Simulation summary

DFT-PBEsol gives CLaZr (space group Pmmn, #59) (remark: doubtful) a Drude ħω_p (rms average over x, y and z) of 3.121 eV. DFT-PBEsol predicts that CNVW (space group P3m1, #156) (+1.6% uniaxial strain along [11-20]) (remark: doubtful: the differences between the cells may be largely numerical noise or rounding) has a Drude ħω_p (rms average over x, y and z) of 2.143 eV and a direction-averaged ρλ of 32.52 10⁻¹⁶ Ω m². DFT-PBEsol gives PdSiTi (space group P-6m2, #187) (on the lattice of ScPdSi) (remark: doubtful: this method may have relaxed the cell to another structure than the given one) a Drude ħω_p (rms average over x, y and z) of 3.469 eV, an ωp (basal plane) of 2.861 eV, an intraband plasma frequency ωp (E ∥ c) of 4.441 eV, a direction-averaged ρλ of 15.14 10⁻¹⁶ Ω m², a resistivity–mean free path product in the basal plane of 20.79 10⁻¹⁶ Ω m² and an out-of-plane (c-axis) ρλ product of 9.803 10⁻¹⁶ Ω m². DFT-r2SCAN gives GaNi4Y (space group Cmmm, #65) (remark: doubtful: the differences between the cells may be largely numerical noise or rounding) a Drude ħω_p (rms average over x, y and z) of 3.909 eV. DFT-r2SCAN predicts that NbW4Mo (space group P3m1) has a Drude ħω_p (rms average over x, y and z) of 7.253 eV, an ωp (basal plane) of 7.272 eV, an intraband plasma frequency ωp (E ∥ c) of 7.215 eV, a direction-averaged ρλ of 8.876 10⁻¹⁶ Ω m², a resistivity–mean free path product in the basal plane of 8.994 10⁻¹⁶ Ω m² and an out-of-plane (c-axis) ρλ product of 8.648 10⁻¹⁶ Ω m². DFT-PBEsol predicts that Al3Cu2Rh (space group Cmmm, #65) (remark: doubtful) has a Drude ħω_p (rms average over x, y and z) of 5.474 eV. DFT-r2SCAN predicts that BaMgZn (space group P4/nmm, #129) (on the lattice of BaMgAu) has a Drude ħω_p (rms average over x, y and z) of 3.956 eV, an ωp (basal plane) of 4.624 eV, an intraband plasma frequency ωp (E ∥ c) of 2.050 eV, a direction-averaged ρλ of 17.60 10⁻¹⁶ Ω m², a resistivity–mean free path product in the basal plane of 13.04 10⁻¹⁶ Ω m² and an out-of-plane (c-axis) ρλ product of 58.63 10⁻¹⁶ Ω m². DFT-r2SCAN gives Ag2InLa3 (space group P4/mmm, #123) (on the lattice of Mg2La3In) a Drude ħω_p (rms average over x, y and z) of 3.275 eV, an ωp (basal plane) of 3.388 eV, an intraband plasma frequency ωp (E ∥ c) of 3.036 eV, a direction-averaged ρλ of 20.57 10⁻¹⁶ Ω m², a resistivity–mean free path product in the basal plane of 19.84 10⁻¹⁶ Ω m² and an out-of-plane (c-axis) ρλ product of 22.19 10⁻¹⁶ Ω m². DFT-r2SCAN predicts that AlNb2Sc (space group P4/mmm, #123) has a Drude ħω_p (rms average over x, y and z) of 3.525 eV, an ωp (basal plane) of 3.400 eV, an intraband plasma frequency ωp (E ∥ c) of 3.763 eV, a direction-averaged ρλ of 16.59 10⁻¹⁶ Ω m², a resistivity–mean free path product in the basal plane of 17.55 10⁻¹⁶ Ω m² and an out-of-plane (c-axis) ρλ product of 14.94 10⁻¹⁶ Ω m². DFT-PBEsol gives AlSeZr (space group P4/nmm, #129) a Drude ħω_p (rms average over x, y and z) of 4.115 eV, an ωp (basal plane) of 4.780 eV, an intraband plasma frequency ωp (E ∥ c) of 2.259 eV, a direction-averaged ρλ of 17.90 10⁻¹⁶ Ω m², a resistivity–mean free path product in the basal plane of 14.54 10⁻¹⁶ Ω m² and an out-of-plane (c-axis) ρλ product of 33.27 10⁻¹⁶ Ω m². DFT-PBEsol predicts that BaSbY (space group P4/nmm, #129) (on the lattice of BaCaSb) has a Drude ħω_p (rms average over x, y and z) of 2.121 eV, an ωp (basal plane) of 2.033 eV, a direction-averaged ρλ of 26.36 10⁻¹⁶ Ω m², a resistivity–mean free path product in the basal plane of 27.80 10⁻¹⁶ Ω m² and an out-of-plane (c-axis) ρλ product of 23.88 10⁻¹⁶ Ω m². DFT-PBEsol predicts that BaNa2Y (space group P4/mmm, #123) has a Drude ħω_p (rms average over x, y and z) of 2.946 eV, an ωp (basal plane) of 3.271 eV, an intraband plasma frequency ωp (E ∥ c) of 2.153 eV, a direction-averaged ρλ of 18.13 10⁻¹⁶ Ω m², a resistivity–mean free path product in the basal plane of 14.78 10⁻¹⁶ Ω m² and an out-of-plane (c-axis) ρλ product of 33.17 10⁻¹⁶ Ω m². DFT-r2SCAN predicts that CMgY3 (space group Pm-3m, #221) has a Drude ħω_p (rms average over x, y and z) of 2.165 eV and a direction-averaged ρλ of 17.20 10⁻¹⁶ Ω m². DFT-PBEsol predicts that InRb2Sr (space group P4/mmm, #123) (on the lattice of Ba2SrIn) has a Drude ħω_p (rms average over x, y and z) of 3.213 eV, an ωp (basal plane) of 3.563 eV, an intraband plasma frequency ωp (E ∥ c) of 2.362 eV, a direction-averaged ρλ of 18.96 10⁻¹⁶ Ω m², a resistivity–mean free path product in the basal plane of 15.84 10⁻¹⁶ Ω m² and an out-of-plane (c-axis) ρλ product of 31.30 10⁻¹⁶ Ω m². DFT-PBEsol gives OTiZr3 (space group Pm-3m, #221) a Drude ħω_p (rms average over x, y and z) of 4.421 eV, a direction-averaged ρλ of 10.35 10⁻¹⁶ Ω m², a VRH Poisson's ratio of 0.281, a longitudinal sound speed in the polycrystalline material of 6.120 km s⁻¹, a transverse sound velocity vt of the polycrystalline aggregate of 3.375 km s⁻¹ and a ΘD (elastic) of 432.3 K. DFT-r2SCAN predicts that AsIn3NSb (space group P3m1, #156) (+1% uniaxial strain along [1-100]) (remark: doubtful) has a Drude ħω_p (rms average over x, y and z) of 1.984 eV and a direction-averaged ρλ of 70.79 10⁻¹⁶ Ω m². DFT-PBEsol predicts that NSnV3 (space group Pm-3m, #221) has a Drude ħω_p (rms average over x, y and z) of 3.351 eV, a direction-averaged ρλ of 11.92 10⁻¹⁶ Ω m², a VRH Poisson's ratio of 0.313, a longitudinal sound speed in the polycrystalline material of 6.747 km s⁻¹, a transverse sound velocity vt of the polycrystalline aggregate of 3.522 km s⁻¹ and a ΘD (elastic) of 503.8 K. DFT-PBEsol predicts that Mg2CuSn (space group P4/mmm) has a Drude ħω_p (rms average over x, y and z) of 8.770 eV, an ωp (basal plane) of 9.016 eV, an intraband plasma frequency ωp (E ∥ c) of 8.255 eV, a direction-averaged ρλ of 8.420 10⁻¹⁶ Ω m², a resistivity–mean free path product in the basal plane of 8.106 10⁻¹⁶ Ω m² and an out-of-plane (c-axis) ρλ product of 9.126 10⁻¹⁶ Ω m². DFT-PBEsol predicts that PtRh2Sc3 (space group P4/mmm, #123) has a Drude ħω_p (rms average over x, y and z) of 5.315 eV, an ωp (basal plane) of 4.836 eV, an intraband plasma frequency ωp (E ∥ c) of 6.162 eV, a direction-averaged ρλ of 11.08 10⁻¹⁶ Ω m², a resistivity–mean free path product in the basal plane of 12.95 10⁻¹⁶ Ω m² and an out-of-plane (c-axis) ρλ product of 8.607 10⁻¹⁶ Ω m². DFT-r2SCAN gives CLaTi (space group Pmmn, #59) (on the lattice of LaScC) (remark: doubtful) a Drude ħω_p (rms average over x, y and z) of 2.676 eV. OFR2 gives WC-type NNb (space group P-6m2, #187) (+4.5% shear strain between [11-20] and [1-100]) (remark: doubtful) a Drude ħω_p (rms average over x, y and z) of 1.739 eV. In the lab, NNb (Fm-3m) shows a plasma energy of 8.89 eV (film, Drude-Lorentz fit to a published dielectric function). DFT-PBEsol predicts that Be5Cu (space group F-43m, #216) has a Drude ħω_p (rms average over x, y and z) of 6.106 eV, a direction-averaged ρλ of 11.84 10⁻¹⁶ Ω m², a VRH Poisson's ratio of 0.106, a longitudinal sound speed in the polycrystalline material of 9.522 km s⁻¹, a transverse sound velocity vt of the polycrystalline aggregate of 6.320 km s⁻¹ and a ΘD (elastic) of 1013 K. DFT-PBEsol predicts that AlBaCuSi2 (space group I-4m2, #119) (remark: doubtful: two programs disagree under PBEsol) has a Drude ħω_p (rms average over x, y and z) of 3.278 eV. DFT-PBEsol gives CaAu2As2 (space group I4/mmm) a Drude ħω_p (rms average over x, y and z) of 4.452 eV, an ωp (basal plane) of 3.676 eV, an intraband plasma frequency ωp (E ∥ c) of 5.695 eV, a direction-averaged ρλ of 18.13 10⁻¹⁶ Ω m², a resistivity–mean free path product in the basal plane of 24.88 10⁻¹⁶ Ω m² and an out-of-plane (c-axis) ρλ product of 11.75 10⁻¹⁶ Ω m².